DFT results

Crystal; Symmetry; System; experiment; Method; Remark; Result
ReMoTa2S8; Cm; under biaxial strain of +1.2% in the (100) plane; -; r²SCAN+D3(BJ); -; "longest S–X distance (X = first-shell neighbor) 2.474 Å; ε⊥ (normal to the (100) plane) -0.519 %"
InAu; P4/mmm; ε_[001] = +3%, uniaxial; -; r2SCAN meta-GGA; without LO-TO splitting; highest-frequency Γ mode without LO–TO splitting 84 cm-1
WMo2; Fmmm; -; -; r2SCAN meta-GGA; without LO-TO splitting; highest-frequency Γ mode without LO–TO splitting 240 cm-1
Cr2Nb3N5; P-6m2; -; -; PET-OMat-S (machine-learned potential); -; "C44 110.5 GPa; isotropic Poisson ratio (VRH) 0.251; isotropic aggregate VP 7.932 km s⁻¹; transverse elastic wave velocity in the polycrystal 4.576 km s⁻¹; elastic-constant Debye temperature TD 700.6 K"
VGe2As; -; freestanding sheet, biaxial strain ε∥ = +1%; -; MACE-MPA-0 (machine-learned potential); -; "energy relative to the unstrained structure 1.079 meV atom⁻¹; average in-plane stress (tensile positive) 0.527 N/m"
ordered W0.5Mo0.5SSe; P-6m2; -; -; PET-MAD-S 1.6+D3(BJ) (machine-learned potential); -; bulk modulus B0 60 GPa
La3Si7; Cmmm; -; -; GGA-PBE; doubtful: it includes the strain energy of another functional's geometry; formation energy -0.29 eV per atom
TlSbO2; P4mm; -1.5% biaxial strain in the (001) plane; -; PBE+D3(BJ); -; "energy relative to the unstrained structure 4.430 meV atom⁻¹; average in-plane stress (σxx + σyy)/2 (tensile > 0) -2.449 GPa"
NbTi2Zr2N5; C2/m; -; -; r2SCAN meta-GGA; -; "minimum distance from Ti to its nearest neighbors 2.120 Å; longest Ti–X distance (X = first-shell neighbor) 2.250 Å"
ZrSSe; P3m1; -; ZrSSe (alloy, P-3m1): band gap = 1.32 eV (optical absorption); PBE+D3(BJ); -; calculated electronic band gap 0.49 eV
PbIBr (lead bromoiodide); P4/nmm; -; -; PBE0; -; calculated electronic band gap 2.85 eV
VHf2N3; I4/mmm; cell parameters taken from Hf2ZrN3; -; GGA-PBEsol; -; "average nearest-neighbor distance 2.185 Å; average distance from the V site to its 6 nearest neighbors 2.255 Å"
CoBr2 (cobalt dibromide); -; freestanding sheet, cell parameters taken from CoCl2; -; GGA-PBEsol; -; "average nearest-neighbor distance 2.494 Å; thickness excluding van der Waals radii 3.046 Å; average distance from the Br site to its 3 nearest neighbors 2.494 Å"
InLi3; I4/mmm; -; -; r2SCAN meta-GGA; -; calculated electronic band gap 0.00 eV
Al2Hf3Ba3C2; P-4m2; -; -; SevenNet-l3i5 (machine-learned potential); doubtful: it relaxed to a cell whose proportions differ from the given one's by over 8%; lowest optical phonon frequency at Γ (imaginary shown as negative) -209.7 cm-1
Sr3AsCl3; Pm-3m; cell parameters taken from Sr3PCl3; -; GGA-PBEsol; -; calculated lowest direct bandgap 1.395 eV